{"compound": "Fe₄MgNiO₈", "space_group": "R3m", "method": "rigid-ion Morse (force field)", "volume [Å³/atom]": 10.1}
{"compound": "AgAuIn₂Ni₂", "space_group": "P6̄m2", "method": "PBE", "remark": "doubtful", "density of states within about 0.2 eV of the Fermi level [states/eV per atom]": 0.533}
{"compound": "S₅Ta₂", "space_group": "Pbam", "method": "PBE", "volume [Å³/atom]": 27.4}
{"compound": "niobium diselenide", "system": "2D slab, uniaxial strain ε_xx = +1%, x ∥ shortest lattice vector", "method": "r2SCAN", "work function [eV]": 5.04}
{"compound": "CaCuO2", "space_group": "P4/mmm", "method": "SevenNet-0 (machine-learned potential)", "shear modulus (Hill average) [GPa]": 58.06, "Young's modulus (Hill average) [GPa]": 148.9, "elastic constant C11 [GPa]": 268.3, "elastic constant C12 [GPa]": 145.2, "elastic constant C13 [GPa]": 30.11, "elastic constant C33 [GPa]": 159.9}
{"compound": "Cu₃P₄Zn₃", "space_group": "P4̄3m", "method": "PBEsol", "density of states within about 0.2 eV of the Fermi level [states/eV per atom]": 0.392}
{"compound": "C₈MoSi₇", "space_group": "R3m", "system": "under uniaxial strain of +0.5% in the [0001] direction", "method": "r2SCAN", "density of states within about 0.4 eV of the Fermi level [states/eV per atom]": 0.115, "energy relative to the unstrained cell [meV/atom]": 0.441, "uniaxial stress, positive in tension [GPa]": 2.656}
{"compound": "ZrSe2", "system": "sheet", "method": "PBEsol", "electron affinity [eV]": 5.20}
{"compound": "CaINNa₂", "space_group": "P4/mmm", "system": "+3% [100] uniaxial strain, lateral dimensions fixed", "method": "PBE0+D4", "remark": "doubtful: it includes the strain energy of another functional's geometry", "energy relative to the unstrained cell [meV/atom]": 10.39}
{"compound": "O₄SbSc", "space_group": "Cmmm", "method": "HSEsol", "calculated smallest direct gap [eV]": 2.987}
{"compound": "zinc blende boron nitride", "system": "under uniaxial strain of +1.2% in the [110] direction", "observed": "BN (hexagonal (layered), P63/mmc): smallest direct gap 6.42 eV (film, 300 K, photocurrent excitation spectroscopy)", "method": "GW (G₀W₀@PBE)", "calculated smallest direct gap [eV]": 10.69}
{"compound": "LaLiP₂Pb", "space_group": "Pmmm", "method": "vdW-DF-cx", "calculated band gap [eV]": 0.00}
{"compound": "CuRu₄Ta₂Ti₃", "space_group": "P4mm", "system": "under biaxial strain of +1.6% in the (001) plane, other dimensions fixed", "method": "PBEsol", "density of states within about 0.2 eV of the Fermi level [states/eV per atom]": 0.483, "energy relative to the unstrained cell [meV/atom]": 11.64, "mean in-plane stress, positive in tension [GPa]": 7.907}
{"compound": "BaSnHf2O6", "space_group": "Pmm2", "system": "-0.8% biaxial strain in the (001) plane", "method": "r2SCAN", "volume [Å³/atom]": 14.2}
{"compound": "MoSn2", "space_group": "P6222", "method": "PET-MAD-S 1.6 (machine-learned potential)", "volume [Å³/atom]": 19.4}
{"compound": "SSe₃V₂", "space_group": "P3̄m1", "method": "PBE", "remark": "doubtful: it includes the strain energy of another functional's geometry", "energy of formation [eV/atom]": -0.73}
{"compound": "alpha-germanium telluride", "system": "-2.4% equibiaxial strain in (101̄0)", "method": "PBE", "energy relative to the unstrained cell [meV/atom]": 6.423, "mean in-plane stress, positive in tension [GPa]": -0.075}
{"compound": "FPPbSn", "space_group": "Amm2", "method": "LDA", "density of states within about 0.2 eV of the Fermi level [states/eV per atom]": 0.256, "mean Fermi velocity [10⁵ m/s]": 5.324}
{"compound": "GeSi3O8", "space_group": "Cmmm", "system": "+1.5% biaxial strain in the (001) plane", "method": "PET-MAD-S 1.6 (machine-learned potential)", "energy relative to the unstrained cell [meV/atom]": 5.084, "mean in-plane stress, positive in tension [GPa]": 6.423}
{"compound": "calcite-type iron carbonate", "observed": "volume 9.77 Å³/atom (diffraction)", "method": "PBE", "remark": "not the ground state", "volume [Å³/atom]": 9.9}
{"compound": "Hf₂O₈TiV", "space_group": "Cm", "system": "+1% equibiaxial strain in (100)", "method": "r2SCAN", "net moment [μB/atom]": 0.08}
{"compound": "GeN₄OSeSi₃", "space_group": "P1", "system": "under biaxial strain of +1.5% in the (100) plane, other dimensions fixed", "method": "r2SCAN", "mean distance to the nearest neighbour [Å]": 1.777, "shortest distance from Se to its first shell of neighbours [Å]": 2.248, "longest distance from Se to its first shell of neighbours [Å]": 2.291}
{"compound": "BiFe₃GaMn₃", "space_group": "P6̄m2", "method": "AM05", "net moment [μB/atom]": 1.53}
{"compound": "MoSeTe₃Ti", "space_group": "P3m1", "system": "under uniaxial strain of -4.5% in the [112̄0] direction", "method": "rev-vdW-DF2", "volume [Å³/atom]": 24.6}